First-principles data

r2SCAN+D3(BJ)-ATM gives Ag2CdSiSe2Te2 [C2, monoclinic] a calculated maximum gap around the Fermi energy of 0.823 eV and a calculated E_LUMO − E_HOMO of 0.823 eV.
DFT-PBEsol gives a B(Ge) center in rutile germanium dioxide [P42/mnm, tetragonal] (6.25% B doping) (remark: doubtful: the moment doesn't fit the electron count, so bands are partly filled on this k-mesh) a net spin magnetic moment per cell of 0.680 Bohr magnetons and a largest atomic spin magnetic moment of 0.132 Bohr magnetons.
MS-B86bl predicts that V15Ru [Pm-3m, cubic] has a DOS within ~0.4 eV of EF of 1.463 states/eV per atom.
DFT-PBEsol gives In2Ga3AsSb4 [R3m, rhombohedral] a G_Hill of 26.21 GPa, a Young's modulus (Voigt–Reuss–Hill average) of 66.89 GPa, a C11 of 87.95 GPa, a C12 of 32.44 GPa, a C13 of 27.56 GPa and a C33 of 96.87 GPa.
MACE-MPA-0 (machine-learned potential) predicts that Gd2S3-type scandium oxide has a volume of 10.7 A^3/atom. Experiment gives Sc2O3 (Ia-3) a volume of 11.96 Å³/atom (diffraction).
DFT-r2SCAN predicts that a V(C)× center (next to 6 Ti) in ZrTi3C2S2 [P3m1, trigonal] (32 atoms per supercell, pure elements as reference) has an E_form of 3.18 eV.
PET-OMAD-S (machine-learned potential) predicts that InSbS3Se [P1, triclinic] has a volume of 27.9 A^3/atom.
DFT-HSE06 predicts that Zn8S3Se2Te3 [Pm] has a calculated maximum gap around the Fermi energy of 1.928 eV and a calculated E_LUMO − E_HOMO of 1.928 eV.
vdW-DF3-opt1 predicts that the (100) surface of BaSrW2O8 [I-4m2] (7.8 Å film) (remark: doubtful: it includes the strain energy of another functional's geometry) has a surface formation energy of 0.39 J/m².
HISS gives a Sn(Ge) center (site 2 of 3) in Ti3Nb3Ge4 [C2, monoclinic] (sublattice concentration 1/12) a DOS within ~0.4 eV of EF of 0.288 states/eV per atom.
DFT-PBEsol predicts that MgCuAgGeO4 [I-4] has a formation enthalpy of -1.35 eV atom⁻¹.
DFT-r2SCAN gives Sr2CaP2O8 [R-3m, rhombohedral] a lattice parameter along the a axis of 5.350 Å, a length of lattice vector c of 19.52 Å, a calculated density of 4.171 g/cm3, an avg. NN distance rNN of 1.738 Å and an average distance d_avg from P to the 4 nearest atoms of 1.540 Å.
DFT (LDA) predicts that a C(i)× center in YAuGa6 [P4/mmm, tetragonal] (32 atoms per supercell, pure elements as reference) (remark: doubtful: it includes the strain energy of another functional's geometry) has an E_form of 5.27 eV.
DFT-r2SCAN predicts that a neutral As vacancy (site 2 of 5) in Ga8P3As5 [Cm] (32-atom cell, from the pure elements) has an E_form of 3.44 eV.
r2SCAN+D3(BJ)-ATM gives a sheet of InSb2S4F an electron affinity of 4.03 eV.
DFT-HSE06 predicts that the (001) surface of NaHF2 [Pnnm] (10.3 Å film) has a surface formation energy of 0.29 J/m².